Calculated properties

DFT (PBEsol) gives orthorhombic Co-Pt-Al compound Co₂Pt₃Al₅ in Cmmm an atomic volume of 13.2 Å3/atom.
PET-MAD-S 1.6 (machine-learned potential) predicts that trigonal molybdenum niobium nitride (Mo₂NbN₃) in P3̄m1 has an atomic volume of 10.4 Å3/atom.
MS2 predicts that trigonal platinum nickel silicide (PtNi₇Si₄) in P3̄m1 (pressurized to 5 GPa) has an atomic volume of 10.8 Å3/atom.
DFT (PBEsol) gives tetragonal silver tin arsenide (AgSnAs) in P4₂/mmc an atomic volume of 25.5 Å3/atom.
GFN1-xTB (tight binding) predicts that zinc-blende boron phosphide has an atomic volume of 12.0 Å3/atom. Experimentally, it has a volume of 11.68 Å³/atom (diffraction).
DFT (PBE) predicts that rhombohedral Li-Pr-Tl compound LiPrTl₂ in R3̄m ((101̄0) biaxial strain, ε = -3.6%) has an atomic volume of 25.6 Å3/atom.
r2SCAN meta-GGA gives tetragonal Hf₃GeO₈ in P4̄m2 an atomic volume of 10.7 Å3/atom.
SevenNet-l3i5 (machine-learned potential) gives orthorhombic ordered Ge₀.₅Si₀.₅O₂ in Pmma an atomic volume of 19.1 Å3/atom.
rSCAN predicts that Cd2SeTe in Amm2 has an atomic volume of 27.7 Å3/atom.
PET-MAD-S 1.6 (machine-learned potential) predicts that cubic Rb₂PbClF₆ in Fm3̄m has an atomic volume of 21.8 Å3/atom.
PET-OMAD-S+D3(BJ) (machine-learned potential) gives defect chalcopyrite zinc gallium selenide in I4̄ an atomic volume of 22.5 Å3/atom.
MACE-MPA-0 (machine-learned potential) predicts that tetragonal lanthanum nickel aluminum oxide (La₂NiAlO₆) in P4/mmm has an atomic volume of 11.4 Å3/atom.